Simulation summary

formula & space group & system & method & remark & result & expt. \\
\hline
ε-iron monosilicide & P2$_1$3 & (111) in-plane biaxial strain of +1% & GW (G0W0@PBE) & doubtful: the step to a band edge, which was taken from another method's bands, may not hold here & calculated smallest direct gap 0.178 eV & unstrained FeSi (P213): smallest direct gap = 0.08 eV (single crystal, 4.2 K, infrared reflectivity and THz spectroscopy) \\
TiS & P-6m2 & - & GFN1-xTB (tight binding) & - & volume 16 Å³ per atom & TiS (R-3m): volume = 14.86 Å³/atom (diffraction) \\
trigonal HgZn$_5$Se$_6$ & P3m1 & - & SevenNet-0 (machine-learned potential) & - & formation energy -0.6 eV per atom & - \\
simple cubic Ge & Pm-3m & - & DFT (PBE) & - & volume 20 Å³ per atom & Ge (Fd-3m): volume = 22.63 Å³/atom (diffraction) \\